Calculated properties

Within HSEsol, HfRuSi (space group Pnma) is found to have a calculated E_gap of 0.00 eV.
Within r2SCAN+rVV10, the (100) facet of Ru2Ni3Al5 (space group Cmmm) (4.1 Å thick film) is found to have a calculated E_gap of 0.00 eV.
Within DFT-PBEsol, the (010) surface of Lu2Te3 (space group Fddd) (11.9 Å film) is found to have a calculated E_gap of 0.63 eV.
The (110) facet of Nb5WMn4 (space group P4/mmm) (8.7 Å thick film) was studied in DFT-HSE06, where its calculated E_gap equals 0.00 eV.
A two-dimensional crystal of TeSe2 (space group R-3m) (thickness of 5 layers) was studied in HSE06+D3, where its calculated E_gap equals 0.60 eV.
ordered In0.5Al0.5As0.75Sb0.25 (space group Cm) was studied in DFT-HSE06, where its calculated E_gap equals 0.81 eV.
Within HISS, MgZrSe2 (space group P63/mmc) is found to have a calculated E_gap of 0.76 eV.
ordered Zr0.5Ti0.5N (space group C2/m) was studied in DFT-r2SCAN, where its calculated E_gap equals 0.00 eV.
The (001) surface of ScSe2 (space group C2/m) (15.7 Å film) was studied in HISS, where its calculated E_gap equals 1.91 eV.
Within HSEsol, VMo11 (space group Immm) is found to have a calculated E_gap of 0.00 eV.
Within HSE03, Mn2Fe4CoNi4Pd (space group Pmm2) is found to have a calculated E_gap of 0.00 eV.
MgZr2Mo (space group P4/mmm) was studied in mBEEF, where its calculated E_gap equals 0.00 eV.
The (110) facet of ScPtAgZn (space group F-43m) (11.3 Å thick film) was studied in r2SCAN+rVV10+SOC, where its calculated E_gap equals 0.00 eV.
LaRu2NiGa4 (space group R-3m) was studied in HSE12s, where its calculated E_gap equals 0.00 eV.
MnAu6Ag2 (space group C2/m) was studied in DFT-r2SCAN, where its calculated E_gap equals 0.00 eV.
The (101) surface of GdFe2B2 (space group I4/mmm) (13.4 Å film) was studied in HSEsol, where its calculated E_gap equals 0.00 eV.
Within DFT-r2SCAN, Sc10SbAs7Se2 (space group Pm) is found to have a calculated E_gap of 0.00 eV.
InSb2S4F (space group C2/m) was studied in DFT (LDA), where its calculated E_gap equals 1.12 eV.
As measured, La2O3 (P-3m1) has a band gap of 5.7 eV. Within HISS, hexagonal La2O3 is found to have a calculated E_gap of 5.93 eV.
Within DFT-PBEsol, the (100) facet of Ti5AlSn2 (space group I4/mcm) (10.5 Å thick film) is found to have a calculated E_gap of 0.00 eV.
Within HSE06+D3(BJ), a sheet of TaWMo3S10 (space group Cm) (1 layer) is found to have a calculated E_gap of 0.00 eV.
Within DFT-PBEsol, TiV2MoSi2 (space group Pm) is found to have a calculated E_gap of 0.00 eV.
Within DFT-HSE06, the (010) facet of Pb5CdS6 (space group C2/m) (12.3 Å thick film) is found to have a calculated E_gap of 1.93 eV.
Within DFT-HSE06, the (11-20) facet of Ta6Nb (space group R-3) (12.3 Å thick film) is found to have a calculated E_gap of 0.00 eV.
Within TASK, the (10-10) surface of Ca2Pd3Sb (space group P63/mmc) (4.8 Å film) is found to have a calculated E_gap of 0.00 eV.
Within BEEF-vdW, the (001) facet of Zr5C4N (space group Immm) (16.4 Å thick film) is found to have a calculated E_gap of 0.00 eV.
CsK2Au2 (space group Cmc21) was studied in EV93, where its calculated E_gap equals 0.00 eV.
As measured, bulk GdNbO4 (monoclinic fergusonite, C2/c) has a band gap of 4.93 eV (powder, UV-vis diffuse reflectance). The (001) facet of GdNbO4 (space group I41/a) (8.3 Å thick film) was studied in DFT-HSE06, where its calculated E_gap equals 5.25 eV.
Within DFT-HSE06, the (100) facet of PtPb2 (space group I4/mcm) (7.0 Å thick film) is found to have a calculated E_gap of 0.00 eV.
Within DFT-PBEsol, Ta5Mo4Ni (space group P4/mmm) is found to have a calculated E_gap of 0.00 eV.
A two-dimensional crystal of ordered GeSe0.5Te0.5 (space group R3m) (thickness of 2 layers) was studied in vdW-DF-cx, where its calculated E_gap equals 0.00 eV.
The (11-20) facet of BaCdOPo (space group P63mc) (11.1 Å thick film) was studied in HISS, where its calculated E_gap equals 2.47 eV.